Computed values

We ran DFT-PBE on Mn₅O₈ in C2/m and found that its V/N is 10.5 Å^3/atom. Experiment gives it a volume of 10.42 Å³/atom (diffraction).

When BiCoO(AsO₄) in P1̄ is calculated with r²SCAN+U, the largest atomic magnetic moment is 2.61 Bohr magnetons, the saturation magnetization is 0.00 T and the lowest energy among non-FM spin configurations, referenced to FM is -2 meV per magnetic atom.

We ran DFT-r2SCAN on CuFeF₇ in P1̄ and found that its net magnetic moment μ is 0.00 μB/atom.

When Tl₂Mn(H₂P₂O₇)₂(O₂) in C2/m is calculated with r²SCAN+U (remark: the magnetic order is undecided), the net magnetic moment μ is 0.11 μB/atom.